When La2Au2Cd in P4/mbm is calculated with anisotropic Eliashberg theory in r2SCAN, the Tc within anisotropic Migdal-Eliashberg theory at the r2SCAN level is 1.3 K.

We ran anisotropic Eliashberg theory in r2SCAN on L10 PtZn in P4/mmm and found that its Tc within anisotropic Migdal-Eliashberg theory at the r2SCAN level is 0.0 K.

We ran anisotropic Eliashberg theory in r2SCAN on Zr4Ni4TlPb3 in P-43m and found that its Tc within anisotropic Migdal-Eliashberg theory at the r2SCAN level is 0.0 K.

When Zr3HgAl in Cmmm is calculated with anisotropic Eliashberg theory in r2SCAN, the Tc within anisotropic Migdal-Eliashberg theory at the r2SCAN level is 1.1 K.

We ran anisotropic Eliashberg theory in r2SCAN on L10 MgIn and found that its Tc within anisotropic Migdal-Eliashberg theory at the r2SCAN level is 0.7 K.

We ran anisotropic Eliashberg theory in r2SCAN on YNb7Zn2 in P4/mmm and found that its Tc within anisotropic Migdal-Eliashberg theory at the r2SCAN level is 16.1 K.

When Be5Al3B4 in I-42m is calculated with anisotropic Eliashberg theory in r2SCAN, the Tc within anisotropic Migdal-Eliashberg theory at the r2SCAN level is 0.0 K.

We ran anisotropic Eliashberg theory in r2SCAN on ZrInH in P-6m2 and found that its Tc within anisotropic Migdal-Eliashberg theory at the r2SCAN level is 0.2 K.

When YNiAsO in P4/nmm is calculated with anisotropic Eliashberg theory in r2SCAN, the Tc within anisotropic Migdal-Eliashberg theory at the r2SCAN level is 2.2 K.

When cubic Laves phase CaAl2 is calculated with anisotropic Eliashberg theory in r2SCAN, the Tc within anisotropic Migdal-Eliashberg theory at the r2SCAN level is 0.0 K.

When CaIrSb in F-43m is calculated with anisotropic Eliashberg theory in r2SCAN, the Tc within anisotropic Migdal-Eliashberg theory at the r2SCAN level is 5.4 K.

We ran anisotropic Eliashberg theory in r2SCAN on Li4CuBeSi2 in P-6m2 and found that its Tc within anisotropic Migdal-Eliashberg theory at the r2SCAN level is 1.2 K.

In the lab, SrSnP (P4/nmm) shows a superconducting temperature of 2.3 K (by heat capacity, on a single crystal). When SrSnP in P4/nmm is calculated with anisotropic Eliashberg theory in r2SCAN, the Tc within anisotropic Migdal-Eliashberg theory at the r2SCAN level is 1.7 K.

We ran anisotropic Eliashberg theory in r2SCAN on HfAs in Fm-3m and found that its Tc within anisotropic Migdal-Eliashberg theory at the r2SCAN level is 7.3 K.

When YRuH3 in Cmcm is calculated with anisotropic Eliashberg theory in r2SCAN, the Tc within anisotropic Migdal-Eliashberg theory at the r2SCAN level is 8.0 K.

Measurements on CaC6 (R-3m) find a superconducting temperature of 11.5 K (first stage). We ran anisotropic Eliashberg theory in r2SCAN on CaC6 in P6/mmm and found that its Tc within anisotropic Migdal-Eliashberg theory at the r2SCAN level is 19.1 K.

When Li3Pd2H5 in Immm is calculated with anisotropic Eliashberg theory in r2SCAN, the Tc within anisotropic Migdal-Eliashberg theory at the r2SCAN level is 14.6 K.

We ran anisotropic Eliashberg theory in r2SCAN on skutterudite NiSb3 and found that its Tc within anisotropic Migdal-Eliashberg theory at the r2SCAN level is 0.5 K.

When Sr2Ir5B4 in Fmmm is calculated with anisotropic Eliashberg theory in r2SCAN, the Tc within anisotropic Migdal-Eliashberg theory at the r2SCAN level is 8.2 K.

When Y2H3 in P4_2/mcm is calculated with anisotropic Eliashberg theory in r2SCAN, the Tc within anisotropic Migdal-Eliashberg theory at the r2SCAN level is 0.6 K.

When zirconium diarsenide (ZrAs2) in P4/nmm is calculated with anisotropic Eliashberg theory in r2SCAN, the Tc within anisotropic Migdal-Eliashberg theory at the r2SCAN level is 1.6 K.

We ran anisotropic Eliashberg theory in r2SCAN on La5DyAl2 in P21/m and found that its Tc within anisotropic Migdal-Eliashberg theory at the r2SCAN level is 4.4 K.

We ran anisotropic Eliashberg theory in r2SCAN on cubic YSn3 and found that its Tc within anisotropic Migdal-Eliashberg theory at the r2SCAN level is 7.6 K.

We ran anisotropic Eliashberg theory in r2SCAN on ZrNiBi in F-43m and found that its Tc within anisotropic Migdal-Eliashberg theory at the r2SCAN level is 2.5 K.